PBE+U run on Eu2CoMoO6 (Immm) finished: unit cell dimension a = 5.595 angstrom, lattice parameter b = 5.599 angstrom, length of lattice vector c = 8.103 angstrom
rigid-ion Morse (force field) run on cubic perovskite BaTiO3 finished: VRH shear modulus G = 87.75 GPa, Young's modulus E in the Hill approximation = 223.2 GPa, elastic stiffness c11 = 227.4 GPa, elastic stiffness c12 = 130.5 GPa, elastic stiffness c44 = 130.5 GPa, Poisson's ratio (Voigt–Reuss–Hill average) = 0.272 [experiment: Young's modulus = 120 GPa (cubic, ceramic, above Tc), C11 = 214 GPa (cubic), C12 = 140 GPa (cubic), C44 = 119 GPa (cubic); BaTiO3 (tetragonal, P4mm): shear modulus = 67 GPa (293 K, polycrystal average from single-crystal data), Poisson's ratio = 0.332 (polycrystal, 293 K, isotropic average from single-crystal data)]
SevenNet-l3i5 (machine-learned potential) run on In2SnO5 (Pnma) finished: bulk modulus B = 94 GPa
PBEsol run on B1 NaH, +2.4% uniaxial strain along [001] finished: density = 1.428 g/cm^3, average nearest-neighbor distance = 2.385 angstrom, shortest Na–neighbor distance in the first coordination shell = 2.385 angstrom, largest Na–ligand distance in the first coordination shell = 2.453 angstrom, average transverse strain = -0.469 % [experiment: unstrained NaH (Fm-3m): density = 1.364 g/cm³]
rigid-ion Morse (force field) run on ordered Mg0.4Zn0.6O (R3m) (remark: without LO-TO splitting) finished: maximum zone-center phonon frequency (no LO-TO splitting) = 710 cm⁻¹
optB88-vdW run on MnCo3PbSi3 (R3) finished: near-Fermi-level density of states (DOS, window half-width ≈ 0.2 eV) = 0.577 states/eV per atom, spin polarization near E_F = -54.64 %, largest single-site spin moment (m_max) = 1.473 μ_B
PBE+D3(BJ) run on BiSbTe3 (Cm) finished: ΔH_f = -0.1 eV atom⁻¹
HSE06@PBE run on Y3SiN4Br (P-43m), +4.5% shear strain between [110] and [001] finished: theoretical band gap E_g = 2.9 eV
PBE+D3 run on Mg6S4TeSe (R3) finished: conduction-band effective mass = 0.24 mₑ
PBE run on InS, sheet, on the lattice of InSe finished: lowest zone-centre optic mode frequency (negative when imaginary) = 37.81 cm⁻¹
PBEsol run on Mn2Cu2GeSb (Pmm2), -1% biaxial strain in the (100) plane finished: volume = 15 Å³/atom
WC run on FeAs (P63/mmc), started as P63/mmc finished: near-Fermi-level density of states (DOS, window half-width ≈ 0.2 eV) = 0.889 states/eV per atom, mean carrier speed at the Fermi energy = 3.334 10⁵ m/s, spin polarization near E_F = -36.25 %, largest single-site spin moment (m_max) = 1.016 μ_B [experiment: FeAs (orthorhombic MnP-type, Pnma): ordered moment = 0.5 μB (powder, for Fe, 12 K, neutron diffraction)]
PBEsol run on half-Heusler HfNiSi finished: unit cell dimension a = 5.720 angstrom, density = 9.413 g/cm^3, average nearest-neighbor distance = 2.477 angstrom, shortest Hf–neighbor distance in the first coordination shell = 2.477 angstrom, largest Hf–ligand distance in the first coordination shell = 2.477 angstrom
RPBE run on GeHf3O8 (P3) finished: ΔH_f = -2.8 eV atom⁻¹
rev-vdW-DF2 run on Sc3B5N8 (Pmm2) finished: volume = 10 Å³/atom
PBE+D3(BJ) run on TaSnS4 (P-3m1) (remark: doubtful) finished: near-Fermi-level density of states (DOS, window half-width ≈ 0.4 eV) = 0.396 states/eV per atom
PBE+U run on Co2NiP2O8 (P21/c) finished: largest single-site spin moment (m_max) = 2.750 μ_B
PBE run on Na2TaNbO6 (R3), +3% biaxial strain in the (0001) plane finished: lattice strain Δd/d_0 of the (0001) planes = -1.642 %
vdW-DF-cx run on PtTe (R-3m), +0.5% biaxial strain in the (0001) plane finished: volume = 23 Å³/atom [experiment: unstrained PtTe (R-3m): volume = 22.65 Å³/atom (diffraction)]
PBE run on HgZnSe2 (P2) (remark: doubtful: it includes the strain energy of another functional's geometry) finished: ΔH_f = -0.3 eV atom⁻¹
PW91 run on rhombohedral BiAlO3 (R3c) finished: volume = 11 Å³/atom
EAM (force field) run on NiAl2 (P-3m1), -0.8% uniaxial strain along [0001] finished: energy difference ΔE with respect to the unstrained lattice = 0.564 meV atom⁻¹, uniaxial stress (tension positive) = -1.702 GPa
PET-MAD-S 1.6 (machine-learned potential) run on MgCu2Se2 (P-4m2) (remark: without LO-TO splitting) finished: maximum zone-center phonon frequency (no LO-TO splitting) = 288 cm⁻¹
GFN1-xTB (tight binding) run on InGa2N3 (Cm), -1% biaxial strain in the (100) plane finished: energy difference ΔE with respect to the unstrained lattice = 1.615 meV atom⁻¹, average in-plane stress (tensile positive) = -1.872 GPa